DFT results

1. rhombohedral ruthenium aluminide (RuAl) (R3̄m): r²SCAN density of states within about 0.2 eV of the Fermi level 0.647 states/eV per atom, mean Fermi velocity 4.723 10⁵ m/s
2. cubic cesium hexachlororuthenate(IV) (Cs₂RuCl₆) (Fm3̄m), uniaxial [001] strain of +1.5%: GGA-PBEsol magnetic moment 0.2 μB/atom
3. rhombohedral SrAl₂HfO₆ (R32), under an applied pressure of 4.5 GPa: GGA-PBE calculated band gap 3.7 eV
4. AgCuS (Cmcm), +1.2% uniaxial strain along [100]: r²SCAN lattice constant a 3.984 Å, lattice constant b 6.715 Å, lattice constant c 8.221 Å, density 6.145 g/cm³, mean distance to the nearest neighbour 2.319 Å, shortest distance from Cu to its first shell of neighbours 2.260 Å [lab value: AgCuS (Cmcm): a = 4.06, b = 6.66, c = 7.99 Å (diffraction, on the paper's own axes); unstrained AgCuS (stromeyerite, Cmcm): density = 6.26 g/cm³ (from X-ray cell)]
5. alpha-Ga2O3 (R-3c), -1% biaxial strain in the (0001) plane: GFN1-xTB (tight binding) volume 10 Å³/atom [lab value: unstrained Ga2O3 (C2/m): volume = 10.44 Å³/atom (273 K, diffraction)]
6. monoclinic CoZnO₂ (Cm), (001) plane strained biaxially by -1.5%: PET-OMat-S (machine-learned potential) volume 12 Å³/atom
7. orthorhombic MgCdGa₂Al₂O₈ (Imm2), uniaxial [100] strain of +2%: LDA calculated smallest direct gap 2.732 eV
8. tetragonal GST124 (GeSb₂Te₄) (I4̄m2), under an applied pressure of 1 GPa: PET-MAD-S 1.6 (machine-learned potential) volume 31 Å³/atom